First-principles data

rock salt VO / r²SCAN / average volume per atom 9.7 Å3/atom; vs experimental value: volume 8.74 Å³/atom (diffraction)
Sr2Si5N8 (space group No. 31) / AM05 / a 5.709 Å / lattice constant b 6.845 Å / unit-cell parameter c 9.344 Å
SbTeI (space group No. 12), on the r2SCAN+rVV10 structure / evGW0 / calculated bandgap energy 1.47 eV; vs experimental value: SbTeI (phase not stated): optical gap 1.28 eV (in the basal plane, E perpendicular to c)
SrMgSnSe4 (space group No. 43) / vdW-DF-cx / average volume per atom 28.3 Å3/atom; vs experimental value: volume 28.47 Å³/atom (293 K, diffraction)
β-MnS / LDA (remark: the same as its TO mode, since it is a metal in this method) / Γ-point LO phonon wavenumber 464 cm⁻¹
orthorhombic Co2Si / RPBE / a 4.933 Å / lattice constant b 3.742 Å / unit-cell parameter c 7.081 Å; vs experimental value: a = 4.906, b = 3.729, c = 7.09 Å (powder, Guinier X-ray diffraction, on the paper's own axes)
RbCu2VS4 (space group No. 40) / LAK / a 7.513 Å / lattice constant b 18.380 Å / unit-cell parameter c 5.469 Å; vs experimental value: a = 7.382, b = 18.187, c = 5.413 Å (293 K, diffraction, on the paper's own axes)
LiSrAl3N4 (space group No. 2) / vdW-DF3-opt2 / average volume per atom 11.5 Å3/atom
LaB4 (space group No. 127) / LDA / formation energy per atom -0.59 eV/atom
Th3P4-type Nd3Te4 / r²SCAN+D4 / average volume per atom 30.8 Å3/atom; vs experimental value: volume 29.95 Å³/atom (diffraction)
diopside (CaMgSi2O6) (space group No. 15) / revPBE / formation energy per atom -2.76 eV/atom; vs experimental value: formation enthalpy -3203.3 kJ/mol, or -3.32 eV/atom (diopside, 298.15 K)
Bi4Ge3O12 (space group I-43d), on the r2SCAN structure / DD-RSH-CAM with spin-orbit coupling / calculated bandgap energy 5.64 eV; vs experimental value: band gap 4.1 eV (eulytite, 298 K, approximate value)
Ba4Ru3O10 (space group No. 64) / vdW-DF-cx (remark: in its own antiferromagnetic order) / net magnetic moment μ 0.00 Bohr magnetons per atom
CsBi4Te6 (space group No. 12) / PBEsol / formation energy per atom -0.35 eV/atom
anatase TiO2 / r²SCAN+rVV10 / formation energy per atom -3.37 eV/atom; vs experimental value: formation enthalpy -941.4 kJ/mol (anatase, 298 K)
L21 Co2MnSn / LAK / a 6.105 Å; vs experimental value: a = 6 Å (L21, 298 K)